Calculated properties

Within PET-OMat-S (machine-learned potential), an isolated sheet of W₂SeTe₃ (uniaxial strain of +0.75% in the sheet plane, transverse to the shortest primitive vector) is found to have a lowest Γ-point phonon frequency excluding acoustic modes (imaginary reported as negative) of 71.29 cm^-1. Within PBE, Pb2ZrSnO6 [Pmm2] (+1% biaxial strain in the (001) plane, other dimensions held) is found to have a hole effective mass (harmonic mean over directions) of 0.713 mₑ, a total energy per atom referenced to zero strain of 2.517 meV per atom and an average in-plane stress (σxx + σyy)/2 (tensile > 0) of 2.906 GPa. TaWS₂Se₂ [P3m1] (under biaxial strain of +2.4% in the (0001) plane, other dimensions fixed) was studied in r2SCAN+D3(BJ), where its mean nearest-neighbour (NN) spacing equals 2.498 Å, its shortest bond length from W to its first coordination sphere equals 2.449 Å and its distance from tungsten to the furthest atom in its first coordination sphere equals 2.559 Å. Ag₃Cu₃Sn₂ [Pm] was studied in PBEsol, where its ΔEf equals 0.02 eV per atom. Cu2CdHfO4 [P-3m1] was studied in PBE, where its net magnetic moment μ equals 0.02 μ_B/atom. Pd3P2S8 [P-3m1] (-0.5% biaxial strain in the (0001) plane) was studied in PBE+D3(BJ), where its calculated energy band gap equals 1.40 eV. As measured, unstrained Pd3P2S8 (P-3m1) has a band gap of 2.12 eV. TaNb4C5 [R-3m] (+4.5% biaxial strain in the (0001) plane, other dimensions held) was studied in PBE, where its total energy per atom referenced to zero strain equals 91.67 meV per atom and its average in-plane stress (σxx + σyy)/2 (tensile > 0) equals 26.41 GPa. Within SevenNet-0 (machine-learned potential), cubic CsCdCl3 [Pm-3m] is found to have a bulk modulus K of 31 GPa. Within r2SCAN+rVV10, In₂SbP [P4mm] is found to have a volume per atom of 25.7 Å^3/atom. Within WC, C14 SrMg₂ [P6₃/mmc] is found to have a DOS near EF (about ±0.4 eV) of 0.737 states/eV per atom. An isolated sheet of GeSnSe₄ (cell parameters taken from HfSnSe₄) was studied in HSE06, where its calculated energy band gap equals 0.78 eV. GeSe [F-43m] was studied in PBEsol, where its energy per atom referenced to the R3m structure equals 341.2 meV per atom. Within rVV10, GaInNSb [R3m] is found to have a DOS near EF (about ±0.2 eV) of 0.250 states/eV per atom. Within PBE, HfMoN₂ [P-3m1] (-3% biaxial strain parallel to (0001)) is found to have an a of 2.872 Å, a cell parameter along the c axis of 5.884 Å, a mass per unit volume of 11.95 g/cm3, a mean nearest-neighbour (NN) spacing of 2.200 Å, a shortest bond length from Hf to its first coordination sphere of 2.250 Å and a distance from hafnium to the furthest atom in its first coordination sphere of 2.250 Å. Within PET-OMAD-S (machine-learned potential), Ni₃Sn₂Bi₂ [C2/m] (+3% biaxial strain parallel to (001)) is found to have a volume per atom of 19.4 Å^3/atom. Within PBEsol, Y4InN5 [R-3m] is found to have a volume per atom of 13.9 Å^3/atom.